formula & space group & case & method & remark & result & expt. \\
\hline
Cu2HgSnSe3Te & Cm & - & r²SCAN+SOC & - & computed band gap 0.00 eV & - \\
CuAl3As2Se2 & P-4m2 & - & HSE06 & - & computed smallest direct gap 2.070 eV & - \\
cubic Al₃BN₄ & No. 215 & - & r²SCAN & - & volume 9.2 Å³/atom & - \\
rhombohedral SbInS₃ & No. 161 & - & LDA & - & volume 23.5 Å³/atom & - \\
2H-Au & - & - & r²SCAN & - & density 18.60 g/cm³; mean distance to the nearest neighbour 2.904 Å; lattice constant a 2.904 Å; lattice constant c 4.817 Å; mean distance from the Au site to its 12 nearest neighbours 2.919 Å & a = 2.9, c = 4.88 Å (diffraction); Au (fcc, Fm-3m): density 19.32 g/cm³ (273 K) \\
MgGeP2 & I-42d & +1% biaxial strain in the (100) plane & SevenNet-0 (machine-learned potential) & - & lowest optical phonon at the zone centre (negative if imaginary) 102.6 cm⁻¹ & - \\
trigonal KNaSbH & No. 156 & - & r²SCAN+D3(BJ)-ATM & - & lowest optical phonon at the zone centre (negative if imaginary) 57.75 cm⁻¹; mean electronic relative permittivity 5.129; long-wavelength refractive index (mean over directions) 2.265 & - \\
trigonal Tl₃Ga₃S₃Te₂Se & No. 157 & - & mTASK & doubtful & hole mass (harmonic mean over directions) 0.304 m_e & - \\
trigonal NaLiHgF₆ & No. 149 & - & HSE06 & - & density of states within about 0.2 eV of the Fermi level 0.994 states/eV per atom & - \\
β-PbO & No. 57 & -1% (100) biaxial strain & rVV10 & - & volume 19.7 Å³/atom & unstrained PbO (Pbcm): volume 19.30 Å³/atom (diffraction) \\
hexagonal ScAl₂ & No. 191 & - & r²SCAN-L & - & density of states within about 0.2 eV of the Fermi level 0.371 states/eV per atom; mean Fermi velocity 5.746 10⁵ m/s & - \\
Cu2Al2S3Te & C2 & - & PET-MAD-S 1.6 (machine-learned potential) & - & shear modulus (Hill average) 31.16 GPa; Young's modulus (Hill average) 81.79 GPa; Poisson's ratio (Hill average) 0.312; longitudinal speed of sound in a polycrystal 5.254 km/s; transverse speed of sound in a polycrystal 2.745 km/s; elastic Debye temperature 335.1 K & - \\
tetragonal LiBaN & No. 131 & in the LiSrN lattice & PBEsol & - & lowest optical phonon at the zone centre (negative if imaginary) 51.83 cm⁻¹ & - \\
rhombohedral SrNiCuGa & No. 160 & - & LDA (VWN) & - & density of states within about 0.2 eV of the Fermi level 0.542 states/eV per atom; mean Fermi velocity 5.512 10⁵ m/s & - \\
cubic Fr₂RbBiH₆ & No. 225 & - & r²SCAN & - & energy of formation -0.01 eV/atom & - \\
Hf2SnSb3 & P-4m2 & - & PET-OMAD-S (machine-learned potential) & - & volume 23.2 Å³/atom & - \\